Calculated properties

molybdenum pentafluoride [C2/c, No. 15] by rVV10 -> largest single-site spin moment (m_max) 0.579 Bohr magnetons
WVTe4 [P-6m2, No. 187] by HSE06 hybrid DFT -> largest single-site spin moment (m_max) 1.478 Bohr magnetons
SrMn2As2 [I4/mmm, No. 139], external pressure of 0.5 GPa by MS-PBEl -> largest single-site spin moment (m_max) 3.869 Bohr magnetons [observed: SrMn2As2 (P-3m1): ordered moment = 3.6 μB (for Mn, give or take 0.2, at 5 K, by neutron diffraction, on a single crystal)]
Gd3RbK2S6 [C2/m] by DFT-LDA -> largest single-site spin moment (m_max) 6.910 Bohr magnetons